Simulation summary

With optB88-vdW, we obtain for Cu_Zn (site 1 of 2) in rhombohedral zinc orthogermanate (1/12 substitution) (remark: doubtful: it includes the strain energy of another functional's geometry) a substitutional energy of 2.77 eV.
Calculations on barium strontium silicide (BaSrSi) [Pnma, No. 62] with BLYP yield a heat of formation of -0.42 eV per atom.
Calculations on neutral As_P (site 4 of 4) in ordered AlP0.5As0.5 [R3m, No. 160] (48 atoms per supercell) with r2SCAN yield a mean outward NN displacement Δr around the defect of 0.060 angstrom and a maximum displacement of a host atom from its unrelaxed position of 0.066 angstrom.
Calculations on Sc4Sb3Te [Cmmm] with r2SCAN yield a heat of formation of -1.20 eV per atom.
With LDA, we obtain for cubic germanium monoselenide a volume per atom of 20.8 Å³ per atom. Measurements on GeSe (Pnma) find a volume of 22.91 Å³/atom (diffraction).
Calculations on PtCo3Ni [Cm] with r2SCAN yield a lattice parameter a of 4.482 angstrom, a length of lattice vector b of 2.582 angstrom, a cell length c of 10.42 angstrom, a D_calc of 11.99 g/cm^3, a mean nearest-neighbour (NN) spacing of 2.480 angstrom and an average bond length from Pt to its 12 closest atoms of 2.626 angstrom.
Calculations on a neutral O vacancy (site 2 of 3) in Sr2CuB2O6 [P21/c] (44-atom cell) with PBEsol+DMFT yield a largest persistent d-electron local moment in the paramagnet of 0.861 Bohr magnetons and a maximum short-time (τ = 0) d-shell moment of 0.949 Bohr magnetons.
Calculations on neutral V_In (site 2 of 3) in ordered CuIn1.5Ga0.5 [P-4m2, No. 115] (24-atom cell, μi = μi(pure element)) with SevenNet-l3i5 (machine-learned potential) yield a formation energy of 0.85 eV.